DFT results

Formula & Space group & System & Method & Calculated largest spacing between adjacent energy levels near the Fermi level [eV] & Calculated occupied-unoccupied gap [eV] & lab value \\
\hline
tetragonal Al2 Ga1 N3 & P4/nmm, no. 129 & point defect Al_Ga⁰, 48-atom simulation cell & HSE06 & 3.857 & 3.857 & Al2 Ga1 N3 (alloy, P63mc): band gap = 4.87 eV (film, optical transmittance and reflectance) \\